Q: What does r²SCAN give for La8Co2N (space group C2/m, No. 12)?
A: The volume is 29.5 Å³ per atom.

Task: estimate the r²SCAN result for Rb3BaPu2O9 (space group Cm, No. 8).
Answer: volume 17.8 Å³ per atom

Task: estimate the r2SCAN+rVV10 result for Rb4IBr3 (space group I4/mmm, No. 139).
Answer: volume 42.5 Å³ per atom

Q: What does r2SCAN+rVV10 give for Rb3ThPu2S6 (space group C2/m, No. 12)?
A: The volume is 28.8 Å³ per atom.

Q: What does r²SCAN give for Sc2CHF (space group P3m1, No. 156)?
A: The volume is 11.5 Å³ per atom.

Q: What does r²SCAN give for Mo3S3I (space group R-3, No. 148)?
A: The volume is 20.9 Å³ per atom.

Task: estimate the r²SCAN result for Hf4Co3Ni (space group R-3m, No. 166).
Answer: volume 15.9 Å³ per atom

Task: estimate the r²SCAN result for Sc3CuAl3 (space group Imm2, No. 44).
Answer: volume 18.8 Å³ per atom

Q: What does r2SCAN+U+rVV10 give for PbCdMn2Br8 (space group P2/m, No. 10)?
A: The volume is 29.2 Å³ per atom.

Q: What does r²SCAN give for La3RuPt (space group Pnma)?
A: The volume is 26.9 Å³ per atom.

Q: What does r²SCAN give for LaTaNbIr2 (space group I-4m2, No. 119)?
A: The volume is 21.3 Å³ per atom.

Task: estimate the r²SCAN result for ZrMn2Ga4 (space group I4/mmm).
Answer: volume 15.5 Å³ per atom

Q: What does r2SCAN+rVV10 give for C12H8O3 (space group P-1)?
A: The volume is 9.2 Å³ per atom.
In experiments on it, the volume is 9.65 Å³/atom (120 K, diffraction).

Q: What does r²SCAN give for ErPdP (space group Pnma)?
A: The volume is 17.4 Å³ per atom.

Task: estimate the r2SCAN+U result for RbMnPuBr6 (space group P-31c, No. 163).
Answer: volume 38.2 Å³ per atom

Task: estimate the r²SCAN result for ErPS4 (space group I41/acd).
Answer: volume 22.5 Å³ per atom
As measured, it has a volume of 22.22 Å³/atom (diffraction).